Task: estimate the PBE+D4 result for Al₃PAs₂ in C222₁, #20 (remark: doubtful: it includes the strain energy of another functional's geometry).
Answer: relative energy vs. I4̄m2 ordering -2.336 meV atom⁻¹

Task: estimate the GGA-PBEsol result for In₄SeS₃ in Pm, #6 (+3.6% shear strain between [001] and [010]).
Answer: avg. NN distance rNN 2.539 Å, shortest bond length from In to its first coordination sphere 2.511 Å and longest In bond length in the first coordination shell 2.780 Å

Task: estimate the r2SCAN+D3(BJ) result for CdI2 in P42/nmc (on the lattice of HgI2).
Answer: C13 10.69 GPa, C33 15.53 GPa, C44 7.58 GPa and VRH Poisson's ratio 0.313
Experiment gives unstrained CdI2 (CdI2 type, P-3m1) a Poisson's ratio of 0.305 (298 K, Hill average from single-crystal constants, Brillouin scattering).

Q: What does r2SCANh give for HfGe2SiO8 in Pm (-1.6% biaxial strain in the (001) plane) (remark: doubtful: it includes the strain energy of another functional's geometry)?
A: The energy relative to the unstrained structure is 2.667 meV atom⁻¹.

Q: What does GGA-PBEsol give for Ge₂ZrSiO₆ in Pmm2, #25?
A: The unit cell dimension a is 3.808 Å, the unit cell dimension b is 7.161 Å, the lattice parameter c is 4.453 Å, the crystal density is 4.931 g cm⁻³ and the avg. NN distance rNN is 1.858 Å.

Q: What does GGA-PBEsol give for MoHfN₂ in Pnnm, #58 (+1% uniaxial strain along [010])?
A: The longest N bond length in the first coordination shell is 2.234 Å and the mean strain normal to the load axis is -0.257 %.

Task: estimate the GGA-PBE result for WNbTa₄CN₅ in Pm, #6.
Answer: average volume per atom 12 Å^3/atom

Q: What does r2SCAN meta-GGA give for ZnCdMg₂O₄ in C2/m, #12 (+1% biaxial strain in the (100) plane)?
A: The average volume per atom is 11 Å^3/atom.

Q: What does GGA-PBEsol give for SnInTa₂S₄ in P6̄m2, #187 (-1.5% uniaxial strain along [0001])?
A: The mean strain normal to the load axis is 0.137 %.

Task: estimate the r2SCAN meta-GGA result for Ti₂SrBaO₆ in Amm2, #38.
Answer: theoretical direct band gap 2.669 eV
As measured, Ti2SrBaO6 (alloy, Pm-3m) has a smallest direct gap of 3.96 eV (film, optical transmittance).

Task: estimate the r2SCAN+rVV10 result for SiH in P3̄m1, #164.
Answer: bulk elastic modulus 26 GPa

Q: What does GW (G₀W₀@PBE) give for AlBNP in P3m1 (at 5 GPa)?
A: The theoretical direct band gap is 2.376 eV.